Simulation summary

Ga2TeSe (P-6m2) was studied in DFT (LDA), where its softest optical mode frequency at q = 0 (negative if unstable) equals 23.11 cm^-1.
Cd₂Zr₃O₈ (C2/m, no. 12) was studied in DFT-PBEsol, where its softest optical mode frequency at q = 0 (negative if unstable) equals 88.43 cm^-1, its average high-frequency dielectric constant equals 4.566 and its isotropically averaged refractive index n(λ → ∞) equals 2.137.
Within DFT-r2SCAN, wurtzite gallium monophosphide (under biaxial strain of -1.5% in the (101̄0) plane) is found to have a softest optical mode frequency at q = 0 (negative if unstable) of 77.78 cm^-1, an average high-frequency dielectric constant of 9.118 and an isotropically averaged refractive index n(λ → ∞) of 3.020. When unstrained GaP (F-43m) is measured, the electronic permittivity is 9.04 (300 K). When unstrained GaP (zincblende, F-43m) is measured, the refractive index is 3.452 (300 K).
Within HSE06+D3(BJ), TiPtSe3Te (P3m1) is found to have a softest optical mode frequency at q = 0 (negative if unstable) of 41.73 cm^-1.
Ba₂V₃O₉ (P2₁, no. 4) (under biaxial strain of -1% in the (001) plane) was studied in DFT-r2SCAN, where its softest optical mode frequency at q = 0 (negative if unstable) equals 44.21 cm^-1.
La₆N₂Se₃S (C2, no. 5) was studied in PET-OMat-S (machine-learned potential), where its softest optical mode frequency at q = 0 (negative if unstable) equals 29.38 cm^-1.
CS₁₄ (R3̄m, no. 166) (at 4.5 gigapascals) was studied in SevenNet-0+D3(BJ) (machine-learned potential), where its softest optical mode frequency at q = 0 (negative if unstable) equals 35.73 cm^-1.
La₄Ag₃Zn (P4/mmm, no. 123) (at 8 gigapascals) was studied in DFT-HSE06, where its softest optical mode frequency at q = 0 (negative if unstable) equals 44.89 cm^-1.
alpha-dilithium oxide (under +6.75% shear between [001] and [110]) was studied in DFT-PBEsol, where its softest optical mode frequency at q = 0 (negative if unstable) equals 386.9 cm^-1, its average high-frequency dielectric constant equals 2.950 and its isotropically averaged refractive index n(λ → ∞) equals 1.718. Experimentally, unstrained Li2O (Fm-3m) has an electronic permittivity of 2.68 (infrared reflectivity) and a refractive index of 1.644 (at 589 nm, handbook value).
WO₂ (tungsten(IV) oxide) (Fm3̄m, no. 225) (under biaxial strain of -1% in the (001) plane) was studied in DFT-HSE06, where its softest optical mode frequency at q = 0 (negative if unstable) equals -178.9 cm^-1.
Within PET-MAD-S 1.6+D3(BJ) (machine-learned potential), Bi₄Sb₂S₃ (P3̄m1, no. 164) is found to have a softest optical mode frequency at q = 0 (negative if unstable) of 17.87 cm^-1.
Al₄AsSb₃ (R3m, no. 160) (using the Ga₄AsSb₃ cell parameters) was studied in DFT-PBEsol, where its softest optical mode frequency at q = 0 (negative if unstable) equals 40.90 cm^-1.
Within DFT-PBEsol, Cu2SiS2Te (Imm2) (at 8 GPa) is found to have a softest optical mode frequency at q = 0 (negative if unstable) of 57.16 cm^-1.
Within DFT-PBEsol, CoAg₇ (I4/mmm, no. 139) (remark: not the ground state) is found to have a softest optical mode frequency at q = 0 (negative if unstable) of 89.51 cm^-1.
Cs₄Sn₃PbSb₄ (P3m1, no. 156) (under biaxial strain of -0.8% in the (101̄0) plane) was studied in DFT-HSE06, where its softest optical mode frequency at q = 0 (negative if unstable) equals 33.44 cm^-1.
Ba₂PtGa (R3m, no. 160) was studied in SevenNet-l3i5 (machine-learned potential), where its softest optical mode frequency at q = 0 (negative if unstable) equals 42.47 cm^-1.
Sr₃LaFe₄C₄ (I4mm, no. 107) (using the Ca₃LaFe₄C₄ cell parameters) was studied in DFT-r2SCAN, where its softest optical mode frequency at q = 0 (negative if unstable) equals 73.25 cm^-1.
Within HISS, Ti₂ZrNi (P4/mmm, no. 123) is found to have a softest optical mode frequency at q = 0 (negative if unstable) of 96.93 cm^-1.
CaNiCuSi2 (I-4m2) was studied in DFT-r2SCAN, where its softest optical mode frequency at q = 0 (negative if unstable) equals 119.7 cm^-1.
Within DFT-HSE06, HfNbInAl (P4mm, no. 99) is found to have a softest optical mode frequency at q = 0 (negative if unstable) of 94.59 cm^-1.
Within r²SCAN+D3(BJ), 3R-indium(II) selenide (under biaxial strain of -3% in the (0001) plane) is found to have a softest optical mode frequency at q = 0 (negative if unstable) of 40.08 cm^-1, a direction-averaged lattice contribution to the thermal conductivity at 300 K of 8.652 W/m·K, an in-plane (⊥ c) lattice thermal conductivity at 300 K of 12.21 W/m·K, a lattice thermal conductivity in the c direction at 300 K of 1.532 W/m·K and a lattice thermal conductivity (κ_xx + κ_yy + κ_zz)/3 at 300 K with one isotope per element of 8.839 W/m·K. As measured, unstrained InSe (R3m) has a thermal conductivity of 8.5 W/(m K) (in the basal plane, 295 K, beam-offset time-domain thermoreflectance). As measured, unstrained InSe (γ, R3m) has a thermal conductivity of 8.5 W/(m K) (in the basal plane) and a thermal conductivity of 0.76 W/(m K) (along c).
CaScSb (P4/nmm, no. 129) was studied in DFT-PBEsol, where its softest optical mode frequency at q = 0 (negative if unstable) equals 83.64 cm^-1.
Within DFT-HSE06, MnFe2Si (Fm-3m) (+0.8% biaxial strain in the (110) plane) (remark: doubtful) is found to have a softest optical mode frequency at q = 0 (negative if unstable) of -42.15 cm^-1.
Fe2Al3 (P-3m1) was studied in DFT-PBEsol (remark: not the ground state), where its softest optical mode frequency at q = 0 (negative if unstable) equals 124.0 cm^-1.